[MS-B86bl] GaPdTa6 in #200: volume per atom = 17.0 Å3/atom
[r²SCAN] Fe3In3Mn2 in #47: volume per atom = 16.1 Å3/atom
[TPSS] AuIn2Ti3 in #123: volume per atom = 18.1 Å3/atom
[HSE] Fe2Ge2Yb in #139, ferromagnetic (001) planes stacked antiferromagnetically: volume per atom = 17.6 Å3/atom
[GGA-PBEsol] Ga4S7Sn in #7: volume per atom = 22.7 Å3/atom [experiment: volume 22.91 Å³/atom (293 K, diffraction)]
[r²SCAN] Pb2CdSeO6 in Fm-3m: volume per atom = 13.1 Å3/atom
[GGA-PBEsol] CoNiZnZr in #22, -3% (110) biaxial strain (remark: doubtful: it relaxed to a cell whose proportions differ from the given one's by over 8%): volume per atom = 13.3 Å3/atom
[mBEEF] Al2Ni3 in #127, at 6 GPa: volume per atom = 11.5 Å3/atom
[GGA-PBEsol] Hg2Mg2S5Sn in #160, at 8 GPa: volume per atom = 18.2 Å3/atom
[rSCAN] V2Pb in I4/mmm: volume per atom = 16.6 Å3/atom
[HSE] InPt3 in #139, +1.6% strain applied along the [110] axis: volume per atom = 16.3 Å3/atom [experiment: unstrained InPt3 (Pm-3m): volume 15.86 Å³/atom (diffraction)]
[r²SCAN] VCo4Ge6 in I-42m: volume per atom = 14.3 Å3/atom
[rigid-ion Morse (force field)] kyanite (Al2O5Si) in #2, -1.5% strain applied along the [010] axis: volume per atom = 9.0 Å3/atom [experiment: unstrained Al2O5Si (P-1): volume 9.13 Å³/atom (diffraction)]
[GGA-PBEsol] CaMg2Pt in #63: volume per atom = 22.2 Å3/atom
[GGA-PBEsol] Co2Pt2Cu3 in C2/m: volume per atom = 12.4 Å3/atom
[LDA] Au3Li4Sb in #139: volume per atom = 15.1 Å3/atom
[B1WC] Cs2MgSe4Sn in #121: volume per atom = 31.8 Å3/atom
[PET-OMat-S (machine-learned potential)] Al4InRhSc in #123: volume per atom = 18.1 Å3/atom
[HSE06+D3] In4Ga2Se5S in P3m1, at 2 GPa: volume per atom = 25.8 Å3/atom
[SevenNet-l3i5 (machine-learned potential)] BiBr2Pb4Sb in #10: volume per atom = 35.3 Å3/atom
[PBEsol+D3] B2S4Sr in #148: volume per atom = 20.8 Å3/atom [experiment: volume 21.93 Å³/atom (diffraction)]
[PET-OMat-S (machine-learned potential)] Ir4Pt5 in #139: volume per atom = 15.1 Å3/atom
[GGA-PBEsol] NiFe8Pt3 in P2/m: volume per atom = 12.3 Å3/atom
[GGA-PBEsol] HfVSb in I4/mmm: volume per atom = 18.7 Å3/atom